DFT results

ordered Mg₀.₅Zn₀.₅O(11-20) surface in No. 166, 7.6 Å thick film by PBE0@PBE -> calculated band-gap energy 3.25 eV; vs experimental value: Mg0.5Zn0.5O (alloy): band gap = 4.5 eV (film, metastable solid solution)
Te₂GeO₆ in No. 14, Cl substituting for O (ClO) (site 2 of 3), 1 out of 24 by GGA-PBEsol -> cell spin magnetic moment 1 μ_B
CuMnAl₂ in No. 123 by r²SCAN -> magnetization M 0.66 Bohr magnetons per atom
Ga2AlP2As in P3m1, (11-20) surface, 3.9 Å film by HSE06@PBE -> calculated lowest direct bandgap 2.766 eV
PdNa₂C₂(11-20) surface in No. 164, 6.7 Å thick film by r²SCAN -> calculated lowest direct bandgap 0.705 eV; vs experimental value: bulk PdNa2C2 (P-3m1): smallest direct gap = 2.09 eV (powder, diffuse reflectance)
MoWTe₃Se, two-dimensional (2D) nanosheet by HSE06@PBE -> calculated band-gap energy 1.71 eV
InAlPAs in No. 8 by GGA-PBEsol (remark: doubtful: it includes the strain energy of another functional's geometry) -> heat of formation -0.35 eV atom⁻¹
fluorite-type PbF₂(111) surface, 6.9 Å thick film by GGA-PBE -> electron affinity (EA) 2.11 eV
Co₂ZnS₄ in No. 141, Sb substituting for Zn (SbZn), 1 out of 4 by LDA -> calculated E_LUMO − E_HOMO 0.000 eV
TaWS4 in P-6m2, Nb substituting for W, 1 in 4 by rev-vdW-DF2 -> density of states N(E) averaged over approximately EF ± 0.4 eV 0.444 states/eV per atom
Ca₂NF in No. 166, neutral Ca monovacancy (VCa), supercell size: 28 atoms by HSE06@PBE -> calculated largest energy gap near the Fermi level 1.839 eV, calculated E_LUMO − E_HOMO 1.018 eV, cell spin magnetic moment 2 μ_B, highest spin moment of any atom 0.175 μ_B
AlGaAsSb in No. 25, Fe substituting for Ga (FeGa), 25% Fe doping by HSE06 (remark: doubtful: the k-mesh, or the interpolation on it, may be too coarse) -> cell spin magnetic moment 3 μ_B